Ge3SSeTe(010) surface (space group Cm), 8.0 Å thick layer by LAK -> electron affinity 3.9 eV
WGeSi(110) surface (space group I4mm), 6.9 Å thick layer by DFT-PBEsol -> surface energy 2.2 J/m²
SiGe (space group P3m1), C substituting for Ge (C_Ge) (next to 3 Ge and 1 Si), 1/27 substitution by optB88-vdW -> calculated widest gap near the Fermi level 0.264 eV, calculated gap between filled and empty levels 0.264 eV [experiment: Si0.5Ge0.5 (alloy, amorphous): optical gap 1.43 eV (film, hydrogenated a-Si,Ge:H, about 50 at.% Ge, magnetron sputtered, Tauc plot)]
Al2GaP2As(11-20) surface (space group P3m1), 5.9 Å thick layer by SCAN -> ionization potential 5.7 eV
CdZn2S2Se(11-20) surface (space group P3m1), 5.9 Å thick layer by PBE+D3(BJ) -> calculated band gap 2.0 eV
Mg3ZnO4 (space group R-3m) by DFT-PBEsol -> lattice constant a 2.992 Å, lattice constant c 29.23 Å, density 4.447 g/cm³, mean distance to the nearest neighbour 2.107 Å, shortest distance between two atoms 2.097 Å
rhombohedral GeSe (space group R3m) by DFT-PBEsol -> volume 22 Å³ per atom [experiment: GeSe (Pnma): volume 22.91 Å³/atom (diffraction)]
hexagonal MoP by optB88-vdW -> density of states within about 0.2 eV of the Fermi level 0.398 states/eV per atom, mean Fermi velocity 6.058 10⁵ m/s